| Formula | Space group | Case | Method | Volume [A^3/atom] | observed |
|---|---|---|---|---|---|
| rutile germanium dioxide | No. 136 | -0.5% biaxial strain parallel to (001) | AM05 | 9.6 | unstrained GeO2 (P42/mnm): volume 9.26 Å³/atom (diffraction) |
| ordered Sn0.5Si0.5Sb | No. 160 | - | r²SCAN+rVV10 | 35.3 | - |
| C5Hf2WZr2 | No. 166 | - | PBEsol | 11.9 | - |
| Al4GaN6Y | No. 156 | - | PET-OMAD-S (machine-learned potential) | 11.7 | - |
| Ag3SnP7 | P21/m | +1% biaxial strain in the (001) plane | PET-MAD-S 1.6 (machine-learned potential) | 20.5 | unstrained Ag3SnP7 (P21/m): volume 19.82 Å³/atom (diffraction) |
| AgMn6Na2O12 | No. 147 | - | PBE+U | 10.7 | - |
| FePtNi2 | Pmmm | +1.6% biaxial strain in the (001) plane | MACE-MPA-0 (machine-learned potential) | 12.8 | - |
| GaSb | Pm-3m | - | PET-MAD-S 1.6 (machine-learned potential) | 23.2 | - |